Calculated properties

PbTiO3 (lead titanium oxide) (P4mm, No. 99), +3.6% (001) biaxial strain, out-of-plane dimension fixed / DFT (PBEsol) / calculated minimum direct band gap: 2.135 eV
NaSn2As2 (sodium tin arsenide) (R-3m, No. 166) / DFT (LDA) / electronic density of states near the Fermi level (within about 0.2 eV): 0.341 states/eV per atom
LaTiAl2O6 (lanthanum titanium aluminum oxide) (I-42m, No. 121), under 1.5 GPa pressure / DFT (PBE) / atomic volume: 10 Å3/atom
GeBi2STe3, freestanding sheet / DFT (PBE) / average in-plane Young's modulus Y_2D: 75.14 N/m
WPbO4 (tungsten lead oxide) (Pnna, No. 52) / DFT (PBEsol) / calculated bandgap energy: 2.1 eV [expt.: WPbO4 (I41/a): band gap 4.7 eV (thermoluminescence and photocurrent)]
Ag3CuCl2Br2 (R-3m, No. 166) / DFT (LDA) / lowest zone-center optical phonon frequency (negative if imaginary): 39.91 cm-1
rock-salt GaAs / DFT (PBEsol) / electronic density of states near the Fermi level (within about 0.2 eV): 0.542 states/eV per atom / avg. Fermi velocity v_F: 9.468 10⁵ m/s
TiSnSi2O8 (P3) / GW (G0W0@PBE) / calculated minimum direct band gap: 6.430 eV
GeSn5N8 (F-43m, No. 216) / DFT (PBEsol) (remark: doubtful) / hole effective mass m_h* harmonically averaged over directions: 0.750 m₀
Ge3Si (P-4m2, No. 115), under +3% shear between [100] and [001] / DFT (PBEsol) / lowest zone-center optical phonon frequency (negative if imaginary): 81.14 cm-1
Co-Ru-Ni compound Co2RuNi (P-6m2, No. 187) / DFT (PBE) (remark: not the ground state) / calculated density: 9.798 g cm⁻³ / mean distance to the closest neighbouring atom: 2.509 Å / a-axis lattice constant: 2.582 Å / unit-cell edge length c: 8.151 Å / mean Ru-site bond distance (CN = 12): 2.569 Å
Pb2TiSnO6 (lead titanium tin oxide) (Pmm2, No. 25), +1.5% (100) biaxial strain, out-of-plane dimension fixed / DFT (PBE) / energy relative to the unstrained structure: 3.518 meV atom⁻¹ / mean in-plane stress (negative in compression): 2.978 GPa
BaSrCl4 (barium strontium chloride) (P4/mmm, No. 123) / DFT (LDA) / calculated minimum direct band gap: 5.321 eV
NaLiS2 (sodium lithium sulfide) (P3m1, No. 156) / DFT (PBE) / calculated minimum direct band gap: 1.212 eV
Pb5SSe4 (R-3m) / DFT (PBEsol) / enthalpy of formation: -0.5 eV per atom
BaNi2As2 (barium nickel arsenide) (C2/m, No. 12) / DFT (PBE) / electronic density of states near the Fermi level (within about 0.2 eV): 0.743 states/eV per atom
BaSrNb2O6 (Fm-3m) / DFT (PBEsol) / compression modulus: 188 GPa
alpha-V2O5 (Pmmn, No. 59), under biaxial strain of -1.5% in the (100) plane / DFT (LDA) (remark: doubtful: it relaxed to a cell whose proportions differ from the given one's by over 8%) / hole effective mass m_h* harmonically averaged over directions: 1.690 m₀ / energy relative to the unstrained structure: 3.332 meV atom⁻¹ / mean in-plane stress (negative in compression): -2.930 GPa
TlYTe2 (thallium yttrium telluride) (I4/mcm, No. 140) / WC / calculated minimum direct band gap: 1.088 eV
AlN (aluminum nitride), [0001] axis strained uniaxially by +1.6% / PET-OMat-S (machine-learned potential) / lowest zone-center optical phonon frequency (negative if imaginary): 234.0 cm-1
Rh-Cu-In compound Rh3Cu3In2 (R-3m, No. 166) / revPBE (remark: doubtful: it includes the strain energy of another functional's geometry) / enthalpy of formation: 0.0 eV per atom
BiSb (bismuth antimonide) (R3m, No. 160) / DFT (PBEsol) / lowest zone-center optical phonon frequency (negative if imaginary): 89.28 cm-1
NaGeI3 (R3m, No. 160) / HSE06@PBE / calculated minimum direct band gap: 1.455 eV
Ta (Im-3m, No. 229) / revTPSS / atomic volume: 18 Å3/atom [expt.: volume 18.01 Å³/atom (diffraction)]